Simulation summary

| Compound | Symmetry | System | Functional | Remark | Result | expt. |
|---|---|---|---|---|---|---|
| BaMgF4 | Cmcm | - | DFT-HSE06 | - | theoretical minimum direct energy gap 9.259 eV | BaMgF4 (Cmc21): optical gap = 9.5 eV (absorption onset from transmission and excitation spectra) |
| Ti2PtAl3 | P6_3/mmc | - | MACE-MPA-0 (machine-learned potential) | - | formation energy from the elements -0.7 eV/atom | - |
| CuBi | Pmma | -1% biaxial strain in the (001) plane | r2SCAN+D3(BJ) | - | unit-cell parameter a 5.062 Å; b lattice parameter 4.165 Å; c-axis length 8.023 Å; ρ_calc 10.70 g/cc; ⟨dNN⟩ 2.633 Å; minimum first-shell coordination distance d_min of Cu 2.516 Å | CuBi (orthorhombic, Co2InTb type, Pmma): a = 5.189, b = 4.231, c = 7.867 Å (100 K, Pmma setting, synchrotron powder XRD, on the paper's own axes) |
| VSiC2 | P3m1 | -0.5% uniaxial strain along [11-20] | DFT-r2SCAN | - | DOS near EF (about ±0.4 eV) 0.351 states/eV per atom; strain energy 0.283 meV atom⁻¹; longitudinal stress in uniaxial tension (+) or compression (−) -1.723 GPa | - |
| KBiCl6 | R-3m | - | DFT-PBEsol | - | formation energy from the elements -0.9 eV/atom | - |
| HfTiVTe6 | P3m1 | +1.6% biaxial strain in the (0001) plane | DFT (LDA) | - | net magnetic moment μ 0.1 μ_B/atom | - |
| LaCoSiP | P4/nmm | on the lattice of LaIrSiP | PBEsol+DMFT | - | largest paramagnetic-state d-shell local moment at long times 0.290 Bohr magnetons; largest instantaneous d-shell moment m_inst 1.391 Bohr magnetons; m*/m_band 1.395 | - |
| C2Cl3N | Cmc2_1 | at 3 GPa | HSE06+D3 | - | CBM effective mass 1.11 m₀ | - |
| Ca3SiO | Imma | +0.5% uniaxial strain along [010] | DFT-HSE06 | - | longest center-to-vertex distance in the Si coordination polyhedron 3.573 Å; mean strain normal to the load axis -0.088 % | - |
| La4In5Se13 | Pbam | on the lattice of La4In5S13 | DFT-r2SCAN | - | bulk modulus 104 GPa | - |
| Ti2Co4GaAl | P4/mmm | P4/mmm order with 67% unlike pairs | PBEsol+DMFT | - | largest paramagnetic-state d-shell local moment at long times 0.290 Bohr magnetons; largest instantaneous d-shell moment m_inst 1.594 Bohr magnetons; m*/m_band 1.553 | - |
| TiRuSi | Pnma | -1.5% biaxial strain in the (001) plane | DFT-r2SCAN | - | longest center-to-vertex distance in the Ru coordination polyhedron 2.413 Å; strain component in the direction normal to (001) 1.951 % | - |
| ordered NiSi0.5Ge0.5 | Fm-3m | at 8 GPa | DFT-r2SCAN | - | average volume per atom 11 Å³/atom | - |
| CaTiAs2O8 | P-3 | - | DD-RSH-CAM | - | theoretical minimum direct energy gap 5.435 eV; median photon energy of the optical transitions 11.18 eV | - |
| Ru5NiCu4 | P3m1 | - | DFT-PBEsol | doubtful | maximum atom-resolved spin moment 0.242 Bohr magnetons | - |
| CdZn4S2Se3 | R3m | -2.4% biaxial strain in the (0001) plane | Stillinger-Weber (force field) | - | average volume per atom 22 Å³/atom | - |
| Li2WF6 | P-31c | - | PET-MAD-S 1.6 (machine-learned potential) | - | maximum zone-centre phonon frequency ω_max of the modelled cell 620.9 1/cm; energy per atom referenced to the P-31m-ordered phase with 67% unlike pairs 47.53 meV atom⁻¹ | - |
| CsMg4SbP2 | P4/mmm | - | DFT-PBEsol | - | lowest ω_opt(Γ) (< 0 if imaginary) 29.84 1/cm | - |
| SnHgSe2 | I-42d | - | DFT-PBEsol | - | ρ_calc 6.019 g/cc; ⟨dNN⟩ 2.730 Å; unit-cell parameter a 6.491 Å; c-axis length 12.50 Å; average Sn-site bond length (4 nearest neighbors) 2.880 Å | - |
| CBrN | I4mm | - | DSH | - | theoretical minimum direct energy gap 9.016 eV | - |
| Zr2Co2Ni | Immm | +1.6% biaxial strain in the (001) plane, other dimensions held | DFT-PBEsol | - | DOS near EF (about ±0.2 eV) 1.186 states/eV per atom; strain energy 8.364 meV atom⁻¹; average in-plane stress (tensile positive) 5.581 GPa | - |
| ordered Hf0.5Zr0.5NiSi2 | P4mm | at 2 GPa | DFT-r2SCAN | - | unit-cell parameter a 3.662 Å; c-axis length 8.816 Å; ρ_calc 7.016 g/cc; ⟨dNN⟩ 2.476 Å; minimum first-shell coordination distance d_min of Zr 2.767 Å; longest center-to-vertex distance in the Zr coordination polyhedron 2.968 Å | - |
| Cd2Zn5Te7 | R3m | +1% biaxial strain in the (0001) plane | DFT-r2SCAN | - | theoretical minimum direct energy gap 1.355 eV | - |
| Pb3SeTe2 | P-3m1 | - | M08-SO | - | theoretical electronic band gap 2.7 eV | - |
| A15 Mo3Al | Pm-3n | +2.25% biaxial strain in the (111) plane, other dimensions held | DFT-PBEsol | - | strain energy 23.83 meV atom⁻¹; average in-plane stress (tensile positive) 11.10 GPa | - |
| ScMnPt2 | P4/mmm | -3.6% biaxial strain in the (001) plane, other dimensions held | SevenNet-0 (machine-learned potential) | - | strain energy 46.12 meV atom⁻¹; average in-plane stress (tensile positive) -14.16 GPa | - |
| Ga7P3As3Sb | Imm2 | - | AM05 | - | reciprocal of the direction-averaged inverse hole effective mass 0.138 m₀ | - |
| α-Bi2SeO5 | Aem2 | - | r2SCAN+D3(BJ) | - | reciprocal of the direction-averaged inverse hole effective mass 2.019 m₀ | - |
| ThTeF2 | Pmmn | - | DFT-PBEsol | - | average volume per atom 19 Å³/atom | - |
| C2H4Sb4 | Cc | - | r2SCAN+D3(BJ) | - | unit-cell parameter a 6.785 Å; b lattice parameter 15.93 Å; c-axis length 7.483 Å; ρ_calc 4.286 g/cc; ⟨dNN⟩ 1.664 Å; β angle of the conventional unit cell 99.18 deg | - |
| D022 VAl3 | - | +2% biaxial strain in the (110) plane, other dimensions held | TPSS | - | DOS near EF (about ±0.2 eV) 0.247 states/eV per atom; mean Fermi velocity ⟨vF⟩ 1.971 10⁵ m/s; strain energy 11.53 meV atom⁻¹; average in-plane stress (tensile positive) 6.245 GPa | - |
| TiNbPb2As2 | P4mm | - | DFT-r2SCAN | - | average volume per atom 21 Å³/atom | - |